| Compound | Space group | Case | Functional | Calculated energy band gap [eV] | experiment |
|---|---|---|---|---|---|
| I6PbSn | R3 | -2.4% axial strain in the [11-20] direction | GW (G₀W₀@PBE) | 1.62 | - |
| A15 Nb3Rh | - | +3% [110] uniaxial strain, lateral dimensions fixed | PBE | 0.00 | unstrained Nb3Rh (A15, Pm-3n): band gap = 0 eV (a metal, no gap) |
| AsGa2P | P3m1 | constrained to the In2PAs lattice | HSE06 | 0.16 | unstrained AsGa2P (alloy, F-43m): band gap = 2.0 eV (300 K) |
| CaPbZr2O6 | Pmm2 | - | HSE06@PBE | 4.62 | - |
| O8PbSn7 | Cm | - | HSE06@PBE | 1.90 | - |
| strontium titanate | Amm2 | - | GW (G₀W₀@PBE) | 3.57 | SrTiO3 (perovskite): band gap = 3.2 eV (approximate value) |
| Ge2O6TiZr | R3m | -2.4% axial strain in the [0001] direction | HSE06 | 3.56 | - |
| NbTe4W | - | isolated sheet, in-plane ε_xx = ε_yy = +2% | r2SCAN | 0.00 | - |
| CdS | P63mc | - | HSE06@PBE | 2.02 | CdS (sphalerite, F-43m): band gap = 2.4 eV |
| AgCuIn2 | Pmm2 | at 4 GPa | r2SCAN | 0.00 | - |
| CdO2Sn | P4mm | constrained to the SnZnO2 lattice | LDA | 0.27 | - |
| CdMgBr2I2 | Pmm2 | +3.6% shear strain between [010] and [001] | HSE06@PBE | 3.19 | - |
| CO4Si | P2_1 | (001) in-plane biaxial strain of +1.2% | HSE06@PBE | 8.42 | - |
| AsBeLi | P4/nmm | +2% axial strain in the [100] direction | WC | 0.94 | - |
| B2HgO6Ti | R-3 | (0001) in-plane biaxial strain of +1.5% | HSE06 | 3.75 | - |
| AlGaInN3 | P2_1 | - | HSE06 | 2.92 | - |